Calculated properties

We ran LDA on A15 Zr3Au (Pm-3n) and found that its electronic density of states near the Fermi level (within about 0.2 eV) is 1.072 states/eV per atom.
When CsCl-type RhMg is calculated with r²SCAN, the atomic volume is 14.8 Å³ per atom. When it is measured, the volume is 14.88 Å³/atom (diffraction).